DFT results

AlGaN2 (P3m1, trigonal), P3m1 order with 33% unlike pairs by DFT (PBE) -> ρ 4.624 g cm⁻³, mean nearest-neighbour (NN) spacing 1.924 Å, lattice constant a 3.172 Å, unit-cell edge length c 15.42 Å
S4WZr, two-dimensional crystal by MS2 -> workfunction 6.2 eV
Ge2Sc2Te5 (P-3m1, trigonal) by rev-vdW-DF2 -> m_h* (harmonic average over directions) 0.662 m_e
CdCs2F6Pb (Fm-3m, cubic) by DFT (PBEsol) -> bulk modulus K 54 GPa
Al2CoNi (P2/m, monoclinic), -1.5% biaxial strain in the (010) plane by DFT (PBE) -> total magnetic moment per atom 0.2 μB/atom
ZrTi3Si4 (Pm) by PET-OMat-S (machine-learned potential) -> VRH shear modulus G 89.29 GPa, Hill-averaged Young's modulus 221.5 GPa, Poisson's ratio (Voigt–Reuss–Hill average) 0.240, longitudinal sound speed in the polycrystalline material 7.544 km s⁻¹, polycrystalline transverse sound velocity 4.411 km s⁻¹, Debye temperature derived from elastic moduli 581.6 K
wurtzite InP (P6_3mc, hexagonal) by DFT (PBE) -> elastic stiffness constant C33 119.4 GPa, elastic stiffness constant C44 25.77 GPa, Poisson's ratio (Voigt–Reuss–Hill average) 0.278, theoretical Vickers hardness (H_v, empirical model) 4.671 GPa, longitudinal sound speed in the polycrystalline material 4.686 km s⁻¹, polycrystalline transverse sound velocity 2.599 km s⁻¹ [experimental value: InP (F-43m): Poisson's ratio = 0.36; InP (sphalerite, F-43m): Knoop hardness = 535 kgf/mm² (H15 load); InP (zincblende, F-43m): longitudinal speed of sound = 5.13 km/s (300 K), transverse speed of sound = 3.103 km/s (300 K, one of two shear modes)]
anatase-type O2Zr (I4_1/amd, tetragonal), -1% biaxial strain in the (110) plane by DFT (PBEsol) (remark: doubtful) -> m_h* (harmonic average over directions) 1.134 m_e
Ba2O6SnZr (P4/mmm, tetragonal) by DFT (PBEsol) -> calculated band gap 2.3 eV [experimental value: BaZr0.5Sn0.5O3 (alloy, Pm-3m): band gap = 4.2 eV (UV-vis diffuse reflectance at room temperature)]
MoNbSi6Ti (P2, monoclinic), +2.25% biaxial strain in the (001) plane, other dimensions held by r2SCAN meta-GGA -> DOS near E_F (about ±0.2 eV) 0.308 states/eV per atom, direction-averaged in-plane stress σ_ip (positive for tension) 9.920 GPa
CTa (P6_3/mmc, hexagonal) by revPBE -> V/N 13 Å³/atom [experimental value: CTa (Fm-3m): volume = 11.04 Å³/atom (diffraction)]
Rh2Si2Y (I4/mmm, tetragonal), at 2 GPa by r2SCAN meta-GGA -> ΔV/V -1.172 %
CdHgSeTe (P3m1, trigonal) by SevenNet-0 (machine-learned potential) -> V/N 34 Å³/atom
Al2GaN4Sc (Pm, monoclinic), +3% biaxial strain in the (010) plane by DFT (PBEsol) -> lattice constant a 5.293 Å, lattice constant b 3.159 Å, unit-cell edge length c 5.767 Å, ρ 3.870 g cm⁻³, mean nearest-neighbour (NN) spacing 1.945 Å, distance from aluminum to the closest atom in its first coordination shell 1.912 Å
AlGa2N3 (P3m1, trigonal) by DFT (PBE) -> V/N 11 Å³/atom
InCu2VF7 (Imma) by PBE+U -> formation energy -2.2 eV atom⁻¹
Ni6InSn (P4/mmm) by revPBE (remark: doubtful) -> DOS near E_F (about ±0.2 eV) 0.949 states/eV per atom
AlFe3GeMo3 (Pm, monoclinic), +2.4% biaxial strain in the (010) plane, other dimensions held by PET-OMat-S (machine-learned potential) -> strain-induced change in total energy 20.42 meV/atom, direction-averaged in-plane stress σ_ip (positive for tension) 9.440 GPa
GaB2N2As (Cm), -1.2% biaxial strain in the (001) plane by optB88-vdW (remark: doubtful: so small a gap may close between the k-points) -> calculated band gap 0.0 eV
VWSi4 (C2/m), +1% biaxial strain in the (001) plane by MACE-MPA-0 (machine-learned potential) -> V/N 13 Å³/atom
Mg5S3Se2 (R3m, rhombohedral) by PBEsol+D3 -> formation energy -1.4 eV atom⁻¹
C8Si7Sn (P3m1, trigonal) by AM05 (remark: doubtful: it includes the strain energy of another functional's geometry) -> formation energy -0.1 eV atom⁻¹
HfPd5 (F-43m, cubic), at 5 GPa by DFT (PBE) -> V/N 16 Å³/atom
BaAl2SnO6 (R32), at 4.5 GPa by DFT (PBE) -> ΔV/V -2.994 %
Ga2GeO7Si (Cm, monoclinic) by DFT (PBEsol) -> ρ 4.817 g cm⁻³, mean nearest-neighbour (NN) spacing 1.722 Å, lattice constant a 6.397 Å, lattice constant b 8.082 Å, unit-cell edge length c 4.936 Å, β (conventional cell) 107.9 deg
B2CoPt (I-4m2, tetragonal), +1% biaxial strain in the (001) plane by RPBE -> DOS near E_F (about ±0.2 eV) 0.282 states/eV per atom, strain-induced change in total energy 1.461 meV/atom, direction-averaged in-plane stress σ_ip (positive for tension) 2.826 GPa
GaO3Sc (R3c, rhombohedral) by DFT (PBEsol) (remark: doubtful) -> CBM effective mass 0.48 m_e
AlO3Sc (Cm, monoclinic) by SevenNet-l3i5 (machine-learned potential) (remark: without LO-TO splitting) -> maximum zone-center phonon frequency (no LO-TO splitting) 774 cm^-1
SnSi5 (Imm2), -2% biaxial strain in the (001) plane by GFN1-xTB (tight binding) -> V/N 23 Å³/atom
AgCoCuO2 (Pnma, orthorhombic) by PBE+U -> V/N 13 Å³/atom
rock-salt LiCl (Fm-3m), -1% biaxial strain in the (001) plane by PBE+D4 -> strain-induced change in total energy 0.730 meV/atom, direction-averaged in-plane stress σ_ip (positive for tension) -0.732 GPa
Co3Pd2 (C2/m, monoclinic) by EAM (force field) -> bulk modulus K 186 GPa